Computed values

| Crystal | Symmetry | Case | Functional | Calculated E<sub>g</sub> (direct) [eV] | lab value |
|---|---|---|---|---|---|
| TiC | P63mc | - | PW91 | 0.479 | - |
| InAlSb<sub>2</sub> | P-4m2 | pressure: 2 GPa | GW (G0W0@LDA) | 1.164 | - |
| LaGaO<sub>3</sub> | Imma | ε_[001] = +1.5%, uniaxial | hybrid DFT (HSE06) | 4.900 | unstrained LaGaO3 (Pnma): band gap 4.4 eV |
| Mg₄SSeTe₂ | Pm | at 1.5 GPa | DFT-LDA | 2.044 | - |
| MgCdZn2S4 | P3m1 | -2% biaxial strain in the (0001) plane | DFT (r2SCAN) | 2.164 | - |
| CuPt-ordered GaAlAs2 | R3m | - | hybrid DFT (HSE06) | 1.528 | - |
| SnGa<sub>2</sub>O<sub>4</sub> | Ama2 | - | HSE06@PBE | 4.103 | - |
| TiSiO<sub>4</sub> | Cmmm | - | GW (G0W0@PBEsol) | 2.892 | - |
| BiTeCl | P6<sub>3</sub>mc | - | hybrid DFT (HSE06) | 1.701 | band gap 0.7 eV (polar hexagonal layered, optical spectroscopy) |
| Ba<sub>2</sub>SrSn<sub>3</sub>O<sub>9</sub> | P4/mmm | - | HSEsol | 3.255 | - |
| SnGeS<sub>2</sub> | - | two-dimensional crystal, ε<sub>yy</sub> = +1.5%, other strain components zero, y in-plane and ⊥ shortest lattice vector | rev-vdW-DF2 | 1.512 | - |
| spinel ZnIn2O4 | Fd-3m | - | DFT (PBE) | 1.172 | - |
| Sn8S3Se3Te2 | Pm | -1.5% uniaxial strain along [100] | rev-vdW-DF2 | 0.462 | - |
| wurtz-stannite Li<sub>2</sub>CdGeS<sub>4</sub> | - | - | PBE0 | 4.229 | band gap 3.15 eV |
| GeSi<sub>4</sub>C<sub>5</sub> | P3m1 | - | DFT (PBE) | 2.990 | - |
| GeSiO<sub>4</sub> | Cmmm | under +1.12% shear between [001] and [100] | GW (G0W0@PBE) | 5.565 | - |
| HAlO<sub>2</sub> | Cmc2<sub>1</sub> | - | GW (G0W0@PBE) | 8.118 | - |
| Si<sub>2</sub>GeO<sub>6</sub> | C222 | pressure: 10 GPa | HSE06@PBE | 6.780 | - |
| InAl<sub>2</sub>N<sub>3</sub> | Cm | biaxially strained by +3% in the (010) plane, cell otherwise fixed | DFT (PBEsol) | 1.221 | - |
| Cd<sub>3</sub>S<sub>2</sub>Se | P3m1 | -1% biaxial strain parallel to (0001) | DFT (PBE) | 0.639 | - |
| LiInSeTe | I2<sub>1</sub>2<sub>1</sub>2<sub>1</sub> | +1.5% biaxial strain parallel to (001) | HSE06@PBE | 2.117 | - |
| ideal beta-cristobalite GeO<sub>2</sub> | - | - | HSE06@PBE | 4.377 | GeO2 (rutile, P42/mnm): band gap 4.6 eV (single crystal, spectroscopic ellipsometry) |
| W<sub>2</sub>S<sub>3</sub>Te | - | two-dimensional crystal | DFT (r2SCAN) | 1.705 | - |
| fluorite TiO2 | Fm-3m | - | DFT (PBEsol) | 1.795 | TiO2 (anatase, I41/amd): smallest direct gap 3.5 eV |